First-principles data

crystal  symmetry  system  theory  remark  result  measured
trigonal barium magnesium tantalum selenide Ba3MgTa2Se9  P-3m1, trigonal  -  r2SCAN meta-GGA  -  theoretical minimum direct energy gap 0.519 eV  -
rhombohedral S  R-3  -  GW (G₀W₀@PBEsol)  -  theoretical minimum direct energy gap 3.925 eV; median photon energy of the optical transitions 7.937 eV  -
rhombohedral SiCl3  R-3, rhombohedral  -  HSE12  -  theoretical minimum direct energy gap 6.981 eV  -
monoclinic KH2PO3Te  Cm, monoclinic  -  GW (G₀W₀@PBE)  -  theoretical minimum direct energy gap 5.447 eV  -
trigonal magnesium lead tin sulfide MgPb3Sn2S6  P3m1, trigonal  on the lattice of MgPb3Sn2Se6  HSE06 hybrid DFT  -  theoretical minimum direct energy gap 1.472 eV  -
alpha-carbon tetrafluoride  -  +1% biaxial strain in the (001) plane  evGW0@r2SCAN  -  theoretical minimum direct energy gap 15.23 eV  -
tetragonal Sr2PbO4 (strontium orthoplumbate)  I4/mmm, tetragonal  -  DFT (PBEsol)  -  theoretical minimum direct energy gap 1.804 eV  Sr2PbO4 (Pbam): optical gap = 1.75 eV (roughly, at room temperature, by diffuse reflectance, on a powder)
triclinic C9H5N  P-1, triclinic  at 0.5 GPa  HSE06+D3(BJ)  doubtful: the cell isn't fully relaxed  theoretical minimum direct energy gap 3.976 eV; hole conductivity effective mass (directional harmonic mean) 3.183 m_0  -